Crystal & Space group & System & experiment & Functional & Remark & Result \\
\hline
C1 Hf6 O2 & P$\bar{3}$1m & - & - & PET-MAD-S 1.6 (machine-learned potential) & - & lowest zone-center optical phonon frequency (negative if imaginary) 89.30 cm-1 \\
Pt2 Se7 Te1 V2 & P3m1 & ferromagnetic (10$\bar{1}$0) planes stacked antiferromagnetically & - & HSE06+D3(BJ) & - & net magnetic moment μ 0.0 μB/atom \\
AlGaV2O8 & P-1 & - & - & r2SCAN & - & calculated energy band gap 2.2 eV \\
Ge1 Pb4 S4 Se1 & R3m & - & - & N12 & - & reciprocal of the direction-averaged inverse hole effective mass 0.186 m_0 \\
Co1 Mn4 Nb1 & F$\bar{4}$3m & - & - & GAM & - & net magnetic moment μ 1.8 μB/atom \\
Hf1 Mg1 Zn1 & P4/nmm & - & - & PET-OMat-S (machine-learned potential) & - & lowest zone-center optical phonon frequency (negative if imaginary) 87.03 cm-1 \\
Cd3 Pb2 Se1 Te4 & I4mm & at 6 gigapascals & - & HSE06 & - & calculated energy band gap 0.0 eV \\
Cd1 In1 S1 Sb1 & R3m & - & - & MACE-MPA-0 (machine-learned potential) & - & Voigt–Reuss–Hill shear modulus 16.16 GPa; E$_{Hill}$ 43.11 GPa; C$_{11}$ 66.42 GPa; C$_{12}$ 32.25 GPa; C$_{13}$ 26.97 GPa; C$_{33}$ 84.00 GPa \\
C2 Cr3 & P4/mbm & +1% (110) biaxial strain & unstrained C2 Cr3 (Pnma): volume 9.02 Å³/atom (diffraction) & PET-OMAD-S (machine-learned potential) & - & atomic volume 8 Å3/atom \\
Bi1 Sn1 Tl1 & R3m & - & - & PET-OMat-S (machine-learned potential) & - & atomic volume 36 Å3/atom \\
Cu1 Li2 S4 Ta1 & Pc & - & - & r2SCAN & - & formation energy from the elements -1.1 eV atom⁻¹ \\
Mg3CdZn2Se6 & Cm & - & - & PBEsol & - & atomic volume 25 Å3/atom \\
Cu1 Sb1 Te3 & Cmc2$_{1}$ & - & - & LDA & - & formation energy from the elements 0.0 eV atom⁻¹ \\
Co4 Ni3 Pt3 & P3m1 & - & - & HSE06 & doubtful: the cell isn't fully relaxed & net magnetic moment μ 1.2 μB/atom \\
Mo1 Pt2 S12 Sn2 W1 & C2 & - & - & rev-vdW-DF2 & - & formation energy from the elements -0.5 eV atom⁻¹ \\
Li1 Na1 S2 Zn1 & P3m1 & +1.5% (0001) biaxial strain & - & PET-OMat-S (machine-learned potential) & - & E$_{strain}$ 2.681 meV/atom; mean in-plane normal stress in the tension-positive convention 1.449 GPa \\
Ca1 In2 Pb1 & P4/mmm & - & - & WC & - & formation energy from the elements -0.4 eV atom⁻¹ \\
Co4PdPt3 & P-6m2 & - & - & PBEsol & - & N(E) within ~0.2 eV of E$_{F}$ 1.007 states/eV per atom; electron spin polarization in an energy window around E$_{F}$ -67.08 %; highest spin magnetic moment among all atomic sites 1.903 Bohr magnetons \\
Ag8Pb & I4/mmm & - & - & PBEsol & - & formation energy from the elements 0.0 eV atom⁻¹ \\
Ba2 Sr1 Te4 Y1 & P2/m & - & - & PBEsol & - & formation energy from the elements -1.7 eV atom⁻¹ \\
C1 O2 & Pbcn & - & - & r2SCAN+rVV10 & - & CBM effective mass 0.71 m_0 \\
La2Li2HfZrPt4 & C222 & - & - & PBEsol & - & formation energy from the elements -0.8 eV atom⁻¹ \\
As4 B1 Ga4 P1 & Imm2 & - & - & PBEsol & - & atomic volume 20 Å3/atom \\
MgTi3C & Pm-3m & - & - & LDA & doubtful: it includes the strain energy of another functional's geometry & formation energy from the elements -0.4 eV atom⁻¹ \\
FeGaO4 & I41md & - & - & HSE12s & - & highest spin magnetic moment among all atomic sites 3.115 Bohr magnetons \\
Nb1 Pt2 & Fd$\bar{3}$m & lattice fixed to that of NbNi$_{2}$ & - & r2SCAN & - & N(E) within ~0.2 eV of E$_{F}$ 0.768 states/eV per atom; Voigt–Reuss–Hill shear modulus 311.2 GPa; E$_{Hill}$ 825.9 GPa; C$_{11}$ 1098 GPa; C$_{12}$ 644.1 GPa; C$_{44}$ 384.1 GPa \\
V7Ag & Im-3m & - & - & PET-OMAD-S (machine-learned potential) & - & atomic volume 13 Å3/atom \\
I4 K1 La1 & P4/mmm & - & - & LDA+SOC & - & θ$_{D}$ from the mean sound velocity 137.7 K \\
C1 Ge1 & P6$_{3}$/mmc & uniaxially strained by -3.6% along [0001] & - & GW (G0W0@HSE06) & - & calculated energy band gap 0.7 eV \\
Au2 C2 N2 O1 S1 & Pm & - & - & HSE06+D3(BJ) & doubtful: it includes the strain energy of another functional's geometry & formation energy from the elements 0.2 eV atom⁻¹ \\
AgSeO3 & P21/m & - & - & HSE06 & - & calculated minimum direct band gap 2.002 eV \\
Ag2 F14 Zn1 Zr2 & C2/m & - & - & HSE06 & - & atomic volume 15 Å3/atom \\